Computed values

* Sr6Rh5O15 (space group R32, no. 155): r²SCAN largest site-resolved magnetic moment 0.49 μB, Js 0.00 T, energy gain of the FM state over the most stable alternative spin configuration -9 meV per magnetic atom
* DyThNi4 (space group Pmmm): r²SCAN (remark: 4f moments left out; the magnetic order is undecided) largest site-resolved magnetic moment 0.26 μB, Js 0.00 T, unsigned degree of spin polarisation at EF 0.00 %, energy gain of the FM state over the most stable alternative spin configuration -2 meV per magnetic atom
* Ti3S4 (space group C2/m, no. 12): r²SCAN (remark: the magnetic order is undecided) largest site-resolved magnetic moment 0.71 μB, Js 0.12 T, unsigned degree of spin polarisation at EF 34 %, energy gain of the FM state over the most stable alternative spin configuration 1 meV per magnetic atom
* FeCo3Ni3 (space group I4mm, no. 107): r²SCAN largest site-resolved magnetic moment 2.94 μB, Js 1.61 T, unsigned degree of spin polarisation at EF 63 %, energy gain of the FM state over the most stable alternative spin configuration 20 meV per magnetic atom
* Gd3YO6 (space group R-3, no. 148): r²SCAN largest site-resolved magnetic moment 6.85 μB, Js 0.00 T, energy gain of the FM state over the most stable alternative spin configuration -4 meV per magnetic atom
* SrBiFeTiO6 (space group Pc, no. 7): r2SCAN+U largest site-resolved magnetic moment 3.89 μB, Js 0.00 T, energy gain of the FM state over the most stable alternative spin configuration -157 meV per magnetic atom
* 4H-barium ruthenium trioxide: r²SCAN largest site-resolved magnetic moment 0.96 μB, Js 0.00 T, unsigned degree of spin polarisation at EF 0.00 %, energy gain of the FM state over the most stable alternative spin configuration -8 meV per magnetic atom [lab value: BaRuO3 (3C cubic perovskite, Pm-3m): saturation moment per atom = 0.16 μB]
* Mn5As4 (space group Cmc2_1, no. 36): r²SCAN largest site-resolved magnetic moment 4.00 μB, Js 0.28 T, unsigned degree of spin polarisation at EF 6 %, energy gain of the FM state over the most stable alternative spin configuration -107 meV per magnetic atom
* CdCrO(PO4) (space group C2/c, no. 15): r2SCAN+U largest site-resolved magnetic moment 2.31 μB, Js 0.00 T, energy gain of the FM state over the most stable alternative spin configuration -29 meV per magnetic atom
* CaMnC (space group P4/nmm): r2SCAN+rVV10 largest site-resolved magnetic moment 1.86 μB, Js 0.00 T, unsigned degree of spin polarisation at EF 0.00 %, energy gain of the FM state over the most stable alternative spin configuration -14 meV per magnetic atom
* LaCo3CuC (space group P6/mmm, no. 191): r²SCAN largest site-resolved magnetic moment 0.64 μB, Js 0.05 T, unsigned degree of spin polarisation at EF 18 %, energy gain of the FM state over the most stable alternative spin configuration -15 meV per magnetic atom
* LiCa3OsO6 (space group R-3c, no. 167): r²SCAN largest site-resolved magnetic moment 1.31 μB, Js 0.00 T, energy gain of the FM state over the most stable alternative spin configuration -50 meV per magnetic atom [lab value: ordered moment = 2.2 μB (for Os, neutron powder diffraction)]
* MnFeGe2 (space group P21): r²SCAN largest site-resolved magnetic moment 2.99 μB, Js 1.02 T, unsigned degree of spin polarisation at EF 2 %, energy gain of the FM state over the most stable alternative spin configuration 9 meV per magnetic atom
* NaMn5Cl12 (space group C2/m, no. 12): r2SCAN+U+rVV10 largest site-resolved magnetic moment 4.50 μB, Js 0.68 T, energy gain of the FM state over the most stable alternative spin configuration 1 meV per magnetic atom
* NbFeGe (space group P-62m, no. 189): r²SCAN largest site-resolved magnetic moment 2.47 μB, Js 0.00 T, unsigned degree of spin polarisation at EF 0.00 %, energy gain of the FM state over the most stable alternative spin configuration -141 meV per magnetic atom
* Ca2MnTaO6 (space group P2_1/m, no. 11): r²SCAN largest site-resolved magnetic moment 3.30 μB, Js 0.00 T, energy gain of the FM state over the most stable alternative spin configuration -5 meV per magnetic atom
* V3Co20B6 (space group Fm-3m, no. 225): r²SCAN largest site-resolved magnetic moment 1.47 μB, Js 0.90 T, unsigned degree of spin polarisation at EF 50 %
* K3FeO3 (space group C2/m, no. 12): r2SCANh largest site-resolved magnetic moment 3.63 μB, Js 0.00 T, energy gain of the FM state over the most stable alternative spin configuration -59 meV per magnetic atom
* Mn2O(PO4) (space group C2/c): r2SCAN+U largest site-resolved magnetic moment 4.22 μB, Js 0.00 T, energy gain of the FM state over the most stable alternative spin configuration -32 meV per magnetic atom
* MnAl3 (space group I4/mmm): r²SCAN largest site-resolved magnetic moment 2.91 μB, Js 0.00 T, unsigned degree of spin polarisation at EF 0.00 %, energy gain of the FM state over the most stable alternative spin configuration -40.9 meV per magnetic atom
* BiTiRuO6 (space group P312, no. 149): r²SCAN largest site-resolved magnetic moment 1.54 μB, Js 0.00 T, energy gain of the FM state over the most stable alternative spin configuration -36 meV per magnetic atom
* LVPF (space group P-1, no. 2): r2SCAN+U+rVV10 (remark: the magnetic order is undecided) largest site-resolved magnetic moment 1.55 μB, Js 0.27 T, energy gain of the FM state over the most stable alternative spin configuration 0.0 meV per magnetic atom
* CrTiBr6 (space group P-31c, no. 163): r2SCAN+U+rVV10 largest site-resolved magnetic moment 2.91 μB, Js 0.00 T, energy gain of the FM state over the most stable alternative spin configuration -1 meV per magnetic atom
* Sc3MgCo2 (space group P4/mmm, no. 123): r²SCAN largest site-resolved magnetic moment 1.32 μB, Js 0.11 T, unsigned degree of spin polarisation at EF 86.2 %, energy gain of the FM state over the most stable alternative spin configuration 12 meV per magnetic atom